In2O3 (Pbca): theory against experiment

Bulk modulus
- calculated, r2SCAN: 177 GPa
- calculated, r2SCAN+rVV10: 181 GPa
- lab: 189 GPa (powder, synchrotron XRD in a diamond anvil cell)